Simulation summary

[MGGAC] AlCsTe2(100) surface (I4/mcm), 4.5-Å-thick slab: ionization energy = 5.49 eV
[HISS] Ca2CdSbBi(100) surface (Cmc21), 7.0-Å-thick slab: ionization energy = 4.34 eV
[HSE06] K2BaCd2Te4 (C2/m), (010) surface, 9.2 Å film: ionization energy = 4.22 eV
[PBEsol] Y3Sc2AlN6 (C2/m), (010) surface, 14.7 Å film: ionization energy = 2.89 eV
[BLYP] ScY4As5(100) surface (I4/m), 9.0-Å-thick slab: ionization energy = 3.77 eV
[vdW-DF2] BiNa3(10-11) surface (P-3c1), 10.3-Å-thick slab: ionization energy = 3.67 eV
[PBEsol] ordered In0.8Ga0.2P0.8As0.2(100) surface (I-4m2), 8.2-Å-thick slab: ionization energy = 5.08 eV
[r2SCAN] BiHgAs(11-20) surface (R3m), 10.0-Å-thick slab: ionization energy = 4.30 eV
[HSE06] γ-CsPbI3 (Pnma), (001) surface, 8.8 Å film: ionization energy = 6.22 eV; vs observed: CsPbI3 (orthorhombic perovskite, Pnma): ionisation energy = 6.25 eV (film, UPS with fitted band onset)
[LDA] ordered Rb0.8K0.2F(110) surface (I4/m), 12.4-Å-thick slab: ionization energy = 5.83 eV
[TM] ZnCaBaAs2(110) surface (Cmc21), 4.2-Å-thick slab: ionization energy = 3.29 eV
[LDA] ordered PtS0.25SeTe0.75 (Pm), ultrathin sheet, 1-layer (remark: doubtful): ionization energy = 4.99 eV
[LDA] CaLiSb(001) surface (Pnma), 12.3-Å-thick slab: ionization energy = 2.93 eV
[HLE17] KCO2H(010) surface (Cmcm), 10.2-Å-thick slab: ionization energy = 7.93 eV
[HLE16] polar orthorhombic HfO2(110) surface (Pca21), 7.2-Å-thick slab: ionization energy = 7.41 eV
[r2SCAN] ordered Ga0.25Al0.75As0.75Sb0.25(11-20) surface (P3m1), 6.1-Å-thick slab: ionization energy = 5.42 eV
[vdW-DF2] tetragonal NbYO4(101) surface, 14.0-Å-thick slab: ionization energy = 5.95 eV
[r2SCAN] ZnCaSi(11-20) surface (P63/mmc), 10.4-Å-thick slab: ionization energy = 4.04 eV
[r2SCAN] CdCl2 (R-3m), ultrathin sheet, 1-layer: ionization energy = 8.36 eV
[HSE06] WSTe, neutral tellurium monovacancy in a sheet, supercell of 48 atoms (remark: doubtful): ionization energy = 6.12 eV
[PBEsol] FeF2, thin film exposing the (001) face, approximately 10 Å thick (remark: not the ground state): ionization energy = 5.09 eV
[HSE06] ordered Sn0.2Ge0.8S0.4Se0.6(11-20) surface (R3m), 7.8-Å-thick slab (remark: doubtful: the cells may differ in a second way, such as a distortion that only some of them made, so their differences needn't come from the stated change): ionization energy = 5.13 eV
[r2SCAN+D3(BJ)-ATM] AlYN2(010) surface (Pna21), 14.0-Å-thick slab: ionization energy = 4.02 eV
[HISS+SOC] MoO2Cl2 (Pmc21), ultrathin sheet, 1-layer: ionization energy = 9.62 eV